GW (G0W0 from PBE) run on AsGa, at 3 GPa finished: calculated E_gap = 1.56 eV [observed: AsGa (sphalerite, F-43m) at ambient pressure: band gap = 1.43 eV (at Γ)]
SevenNet-0 (machine-learned potential) run on Ag2AuSn in No. 156 (remark: without LO-TO splitting) finished: highest phonon wavenumber at q = 0 (without LO–TO splitting) = 143 cm-1
PBEsol run on diamond (C), ε_biax = +2% in the (001) plane finished: wavenumber of the lowest-lying optical phonon at the Brillouin zone centre (negative if imaginary) = 1255 cm-1, average high-frequency dielectric constant = 5.935, κl,avg (300 K) = 1983 W/m·K, κL perpendicular to c at 300 K = 1983 W/m·K, κL along the c axis at 300 K = 1984 W/m·K, isotopically pure lattice thermal conductivity κ_pure at 300 K, averaged over x, y and z = 2779 W/m·K [observed: unstrained C (Fd-3m): thermal conductivity = 2200 W/(m K) (300 K); unstrained C (diamond, Fd-3m): electronic permittivity = 5.67 (square of refractive index, optical refractive index), thermal conductivity = 2000 W/(m K) (type I)]
PET-OMat-S (machine-learned potential) run on Nb in Im-3m, at 3 GPa finished: average volume per atom = 18.0 Å^3/atom [observed: Nb (Im-3m) at ambient pressure: volume = 18.56 Å³/atom (diffraction)]
PBEsol run on NbRu3Ti2 in No. 123 finished: unit cell dimension a = 3.060 Å, unit-cell parameter c = 9.327 Å, volumetric mass density = 9.355 g/cc, mean distance to the closest neighbouring atom = 2.646 Å
LDA run on Al3Pt2 in No. 164 finished: DOS within ~0.2 eV of EF = 0.173 states/eV per atom
PET-MAD-S 1.6 (machine-learned potential) run on cubic Mg2Si finished: κl,avg (300 K) = 11.32 W/m·K, isotopically pure lattice thermal conductivity κ_pure at 300 K, averaged over x, y and z = 12.19 W/m·K [observed: thermal conductivity = 7.78 W/(m K) (300 K)]
r²SCAN run on C2NRuTi2 in No. 164 (remark: without LO-TO splitting) finished: highest phonon wavenumber at q = 0 (without LO–TO splitting) = 633 cm-1